DFT results

Q: What does HSE06 give for CaRuO3 (Pm-3m) (on the lattice of SrRuO3)?
A: The total magnetic moment per atom is 0.40 Bohr magnetons per atom.

Q: What does LDA give for nickel chromate (Cmcm, No. 63) (-0.8% biaxial strain in the (001) plane)?
A: The total magnetic moment per atom is 0.25 Bohr magnetons per atom.

Task: estimate the PBE+U result for PbCr3O7 (P21/m).
Answer: total magnetic moment per atom 0.55 Bohr magnetons per atom

Q: What does PBEsol give for La2Co2O3Se2 (I4/mmm, No. 139) (spins ferromagnetic)?
A: The total magnetic moment per atom is 0.61 Bohr magnetons per atom.

Experimentally, PtNi3 (Pm-3m) has a saturation moment per atom of 0.38 μB (Cu3Au type (L1_2), ordered, annealed, ordered; extrapolated to 0 K).
Q: What does SCAN give for L12 PtNi3?
A: The total magnetic moment per atom is 0.74 Bohr magnetons per atom.

Q: What does PBE give for cuprous chromite (R-3m, No. 166) (on the lattice of PdCrO2)?
A: The total magnetic moment per atom is 0.75 Bohr magnetons per atom.

Task: estimate the r2SCAN result for the indium manganese fluoride InMnF4 (I4/mcm, No. 140).
Answer: total magnetic moment per atom 0.67 Bohr magnetons per atom

Task: estimate the PBE result for the strontium ruthenium tin oxide Sr2RuSnO6 (I4/m, No. 87) (+0.5% biaxial strain in the (100) plane) (remark: not the ground state).
Answer: total magnetic moment per atom 0.20 Bohr magnetons per atom

Task: estimate the PBEsol result for the Mn-Fe-Co-Ni compound MnFe2Co2Ni7 (Amm2, No. 38) (-3.6% biaxial strain in the (001) plane, other dimensions held).
Answer: total magnetic moment per atom 1.24 Bohr magnetons per atom

Task: estimate the PBEsol result for CaCu3Ti4O12 (Im-3) (+1.5% biaxial strain in the (111) plane).
Answer: total magnetic moment per atom 0.15 Bohr magnetons per atom

Q: What does LDA give for the Pt-Ni compound PtNi6 (C2/m, No. 12) (spins ferromagnetic)?
A: The total magnetic moment per atom is 0.54 Bohr magnetons per atom.

Q: What does PBE give for the titanium iron phosphide Ti2Fe12P7 (P-6, No. 174)?
A: The total magnetic moment per atom is 0.05 Bohr magnetons per atom.

Measurements on Fe0.25Pt0.75 (alloy, Fm-3m) find a saturation moment per atom of 0.94 μB (4.2 K, magnetization).
Q: What does revPBE give for L12 FePt3 (Pm-3m, No. 221) (remark: not the ground state)?
A: The total magnetic moment per atom is 1.10 Bohr magnetons per atom.

Task: estimate the r2SCAN result for Co2TaNbO8 (C2/m).
Answer: total magnetic moment per atom 0.00 Bohr magnetons per atom

Task: estimate the PBE result for the Mn-Co-Ni compound MnCoNi2 (Pmmm, No. 47) (+0.75% uniaxial strain along [010]).
Answer: total magnetic moment per atom 1.54 Bohr magnetons per atom

Task: estimate the WC result for the Ru-Co-Ni compound RuCoNi (P3m1, No. 156) (+3% biaxial strain in the (0001) plane, other dimensions held).
Answer: total magnetic moment per atom 0.62 Bohr magnetons per atom